DFT results

* trigonal VMn3In2C2 in P3m1, no. 156: LDA computed E_gap 0.00 eV
* monoclinic SnCdSeTe in Pm, no. 6, on the lattice of SnGeSeTe: HSE06 computed E_gap 0.00 eV
* trigonal Ti2SiO6 in P-31m, no. 162: WC computed E_gap 1.34 eV
* tetragonal YMnRuSi2 in I-4m2, no. 119: HSE06 computed E_gap 0.00 eV
* orthorhombic ordered Ta2.5Nb1.5Pt in Amm2, no. 38: HSE06 computed E_gap 0.00 eV
* LiMgBO3 in P-1: HSE06 computed E_gap 6.66 eV
* Ba2SrH3O3Br3 in R3, +2% uniaxial strain along [11-20]: DD-r2SCANH computed E_gap 7.09 eV
* cubic ScAlF6 in Fm-3m, no. 225: r2SCAN computed E_gap 7.34 eV
* M-YTaO4 in C2/c, no. 15: HSE03 computed E_gap 5.47 eV [lab value: band gap 5.0 eV (transmittance)]
* rhombohedral NaLaTe2 in R-3m, no. 166: LDA computed E_gap 1.16 eV
* CuGaS2 in I-42d, on the lattice of CuInS2: HISS computed E_gap 2.12 eV [lab value: unstrained CuGaS2 (I-42d): band gap 2.43 eV]
* orthorhombic Cs2PbSb2 in Ibam, no. 72: LDA computed E_gap 0.24 eV
* tetragonal GaAl2BN4 in I-4, no. 82, at 4 GPa: HSE06 computed E_gap 4.38 eV
* hexagonal perovskite Ba5Ta4O15, -1.6% uniaxial strain along [1-100]: HSE06 computed E_gap 4.68 eV [lab value: Ba5Ta4O15 (P-3m1): band gap 4.06 eV (undoped)]
* rhombohedral ordered GeS0.2Se0.6Te0.2 in R3m, no. 160, at 1.5 GPa: HSE06 computed E_gap 0.64 eV
* monoclinic NaAgF2 in P2_1/m, no. 11, +2% uniaxial strain along [100], other dimensions held: LDA computed E_gap 0.68 eV
* trigonal MgBeZn4S6 in P3m1, no. 156: r2SCAN computed E_gap 3.04 eV
* orthorhombic Mo2Ru3Al2Rh in Amm2, no. 38: r2SCAN+SOC computed E_gap 0.00 eV
* TiGeO4 in Cmmm: RS-DDH computed E_gap 3.11 eV
* hexagonal GaTe in P63/mmc, +2.4% uniaxial strain along [1-100], other dimensions held: HSE06+D3 computed E_gap 0.93 eV [lab value: GaTe (P63/mmc): smallest direct gap 1.45 eV (film, optical transmission)]
* orthorhombic CoPdNi4 in Cmmm, no. 65: PBEsol+SOC computed E_gap 0.00 eV
* rhombohedral NaAcSeTe in R3m, no. 160: HSE06 computed E_gap 2.68 eV
* orthorhombic Cd5MgS4Se2 in Pmm2, no. 25: PBEsol computed E_gap 1.07 eV
* rhombohedral ZnIn4N4S in R3m, no. 160: LDA computed E_gap 0.00 eV